[PBEsol] rhombohedral Sn3PtS7Se (R3m, #160), +0.5% uniaxial strain along [0001] (remark: without LO-TO splitting): top zone-centre optical mode = 335 cm⁻¹
[r2SCAN] Fe2PtPd (Cmmm), on the lattice of Fe2PtNi: net magnetic moment μ = 1.66 μ_B/atom
[GLLB-SC] Ge5SiN8 (F-43m): electron effective mass = 0.39 mₑ
[PBE] C15 LuAl2, +1.5% biaxial strain in the (001) plane, other dimensions held: calculated bandgap energy = 0.00 eV; vs experimental value: unstrained LuAl2 (Fd-3m): band gap 0 eV (a metal, no gap)
[rev-vdW-DF2] hexagonal GeSb4Te7 (P-3m1, #164), +2% biaxial strain in the (0001) plane: strain energy = 5.429 meV atom⁻¹, mean biaxial stress (tension positive) = 1.343 GPa
[PBE] tetragonal Ag2CaNI (P4/mmm, #123), on the lattice of Na2CaNI: ⟨dNN⟩ = 2.626 Å, average of the 2 shortest interatomic distances from the Ag site = 2.482 Å
[RPBE] Al: bulk modulus B0 = 85 GPa; vs experimental value: bulk modulus 75 GPa (293 K)
[WC] Ga3AlAsSb3 (P3m1): electronic DOS in a window of about ±0.2 eV centered on the Fermi energy = 0.042 states/eV per atom
[MACE-MPA-0 (machine-learned potential)] rhombohedral MgSnCSe (R3m, #160), -1.6% uniaxial strain along [11-20]: minimum optical phonon frequency ω_min at the Γ point (imaginary modes negative) = 89.35 cm⁻¹
[PET-OMat-S (machine-learned potential)] Ga6AlSb7 (R3m), +1.6% uniaxial strain along [0001]: strain energy = 2.021 meV atom⁻¹, uniaxial normal stress (compression negative) = 1.343 GPa
[PBEsol] tetragonal RuWO5 (I4mm, #107): net magnetic moment μ = 0.13 μ_B/atom
[PET-OMat-S (machine-learned potential)] hexagonal HfCo6Ge6 (P6/mmm, #191), -2% uniaxial strain along [11-20]: volume per atom = 13.0 Å^3/atom